Computed values

1. beta-NiZn (Pm-3m): r2SCAN volume per atom 11.6 Å^3/atom [measured: volume = 12.30 Å³/atom (diffraction)]
2. SrNdH5 (I41md): r2SCAN (remark: 4f levels left out) computed smallest valence-to-conduction band separation at the same k-point 1.10 eV
3. GdLuV2O8 (I-4m2): r2SCAN Nv at 300 K 4.6e+20 cm^-3, splitting between the top valence band and the next same-spin band 0.00 eV, separation of the valence-band edges of the two spin channels 0.01 eV
4. ZnAl3 (Pm-3m): r2SCAN real part of the relative permittivity at 633 nm -40, dielectric loss factor ε″ at 633 nm wavelength 43
5. La2YPd9 (P4/mmm): r2SCAN B0 124 GPa
6. Y2Ni4RhGe3 (P-4m2): r2SCAN Drude plasma frequency 3.95 eV, √⟨v_F²⟩ 3.43 ×10⁵ m/s, ρλ 11.4 ×10⁻¹⁶ Ω m², lowest plasma frequency ωp 2.43 eV, max. plasma freq. 4.52 eV, best-axis ρλ 8.96 ×10⁻¹⁶ Ω m²
7. Cu2HfS3 (P21/m): r2SCAN elastic constant C44 31.5 GPa, elastic constant C55 14.3 GPa, elastic constant C66 19.3 GPa, elastic constant C15 0.3 GPa, elastic constant C25 3.2 GPa, elastic constant C35 -2.4 GPa
8. Mg5Ag4Ga (P4/mmm): r2SCAN gallium electric field gradient (Vzz) -1.43 ×10²¹ V/m², Ga-site field-gradient asymmetry parameter 0.00, Ga quadrupolar coupling constant CQ (absolute value) 5.93 MHz, max. NQR freq. (Ga) 2.96 MHz